DFT results

PBEsol+D3 run on rocksalt strontia in Fm-3m, (110) in-plane biaxial strain of +2.4% finished: volume = 17.2 Å³/atom; vs observed: unstrained SrO (Fm-3m): volume 17.01 Å³/atom (diffraction)
r²SCAN run on tetragonal ZrOSe in P4/nmm finished: volume = 15.0 Å³/atom